Calculated properties

## PtTe₂ in Fd3̄m
HSE06 results
theoretical band gap: 0.3 eV
expt.: PtTe2 (1T monolayer, P-3m1): band gap 0.51 eV (monolayer, film, scanning tunneling spectroscopy)

## CdSn₂Te₂Se in C2, same cell size and shape as PbSn₂Te₂Se
PBEsol results
density of states within about 0.4 eV of the Fermi level: 0.200 states/eV per atom

## Rb2AuCuSe2 in C2/m, +1% uniaxial strain along [100]
HSE06 results
theoretical band gap: 2.3 eV

## KNa5H4F2 in Cm
SevenNet-0 (machine-learned potential) results
volume: 15 Å³/atom

## La₆Cu₃Ni in Amm2, under uniaxial strain of +1% in the [010] direction
PBEsol results
density of states within about 0.2 eV of the Fermi level: 1.101 states/eV per atom
energy relative to the unstrained cell: 0.412 meV/atom
uniaxial stress, positive in tension: 0.521 GPa

## Al₅P₃Sb₂ in R3m
PBEsol results
remark: doubtful: the gap is so narrow that the bands may be inverted
hole mass (harmonic mean over directions): 0.251 m_e

## PtO2 in P63mc, -1% biaxial strain in the (0001) plane
PET-OMat-S+D3(BJ) (machine-learned potential) results
volume: 12 Å³/atom

## CrP2 in P-6m2
PBEsol results
lowest optical phonon at the zone centre (negative if imaginary): 301.8 cm⁻¹

## MgSnBr₆ in R3̄
evGW0@r²SCAN results
theoretical smallest direct gap: 3.223 eV

## CsRbTe in P4/nmm
PBEsol+D3(BJ)-ATM results
elastic constant C33: 20.82 GPa
elastic constant C44: 4.18 GPa
Poisson's ratio (Hill average): 0.352
longitudinal speed of sound in a polycrystal: 2.288 km/s
transverse speed of sound in a polycrystal: 1.093 km/s
elastic Debye temperature: 99.30 K

## rhombohedral perovskite KNbO₃, applied [112̄0]–[11̄00] shear of +3%
optB86b-vdW results
energy relative to the unstrained cell: 2.625 meV/atom
shear stress: 2.072 GPa

## LaLuTa₂O₈ in C2
PBEsol results
longitudinal speed of sound in a polycrystal: 5.296 km/s
transverse speed of sound in a polycrystal: 2.783 km/s
elastic Debye temperature: 398.1 K

## WSnS2Se2 in P-6m2
r²SCAN+D3(BJ) results
formation energy: -0.4 eV/atom

## RhAl3 in Pm-3m
PET-OMat-S (machine-learned potential) results
volume: 15 Å³/atom

## CrB-type CaSi in Cmcm, -3% uniaxial strain along [100]
BEEF-vdW results
volume: 23 Å³/atom
expt.: unstrained CaSi (Cmcm): volume 24.22 Å³/atom (diffraction)

## Sn₃S₂Se₄ in P3m1
r²SCAN+D3(BJ) results
hole mass (harmonic mean over directions): 0.603 m_e

## Hf2TiSe6 in R-3, +3% biaxial strain in the (0001) plane
r²SCAN+D3(BJ) results
lattice constant a: 6.579 Å
lattice constant c: 18.16 Å
density: 6.429 g/cm³
mean distance to the nearest neighbour: 2.620 Å
shortest distance from Ti to its first shell of neighbours: 2.602 Å
longest distance from Ti to its first shell of neighbours: 2.602 Å

## CdScAsSe in R3m
mBEEF results
volume: 29 Å³/atom

## Mg₅CdZn₄Sn₂ in I4/mmm
HISS results
volume: 20 Å³/atom

## Si2GeSn in Cm, -0.5% uniaxial strain along [010]
GFN1-xTB (tight binding) results
energy relative to the unstrained cell: 0.123 meV/atom
uniaxial stress, positive in tension: -0.333 GPa

## SrAu₂SiS₃Se in P1
r2SCAN results
lowest optical phonon at the zone centre (negative if imaginary): 29.39 cm⁻¹
mean electronic relative permittivity: 5.742
long-wavelength refractive index (mean over directions): 2.396

## Cd5Hg2S6Se in Imm2, -1% uniaxial strain along [100]
PBEsol results
theoretical smallest direct gap: 0.214 eV

## La₂AlSi₂ in Immm
PET-MAD-S 1.6 (machine-learned potential) results
bulk modulus: 64 GPa

## ScAlN₂ in P4/mmm
DD-r²SCANH results
theoretical band gap: 1.8 eV